First-principles data

In experiments on ZnTe (P63mc), the band gap is 2.3 eV (nanostructure, micro-photoluminescence of single nanowires at room temperature). DFT-PBEsol predicts that wurtzite zinc telluride (P6_3mc) has a calculated band gap of 1.26 eV.